CdSeO3 (Pnma): theory against experiment

Volume
- calculated, DFT-PBE: 14.29 Å³/atom
- calculated, SevenNet-0 (machine-learned potential): 14.43 Å³/atom
- calculated, PET-OMAD-S (machine-learned potential): 13.47 Å³/atom
- calculated, DFT (r2SCAN): 13.62 Å³/atom
- calculated, DFT (LDA): 12.63 Å³/atom
- calculated, r2SCANh: 13.52 Å³/atom
- calculated, MACE-MPA-0 (machine-learned potential): 14.23 Å³/atom
- calculated, PET-OMat-S (machine-learned potential): 12.28 Å³/atom
- calculated, AM05: 11.85 Å³/atom
- calculated, DFT-PBEsol: 13.42 Å³/atom
- calculated, r2SCAN+rVV10: 13.38 Å³/atom
- experiment: 13.43 Å³/atom (298 K, diffraction)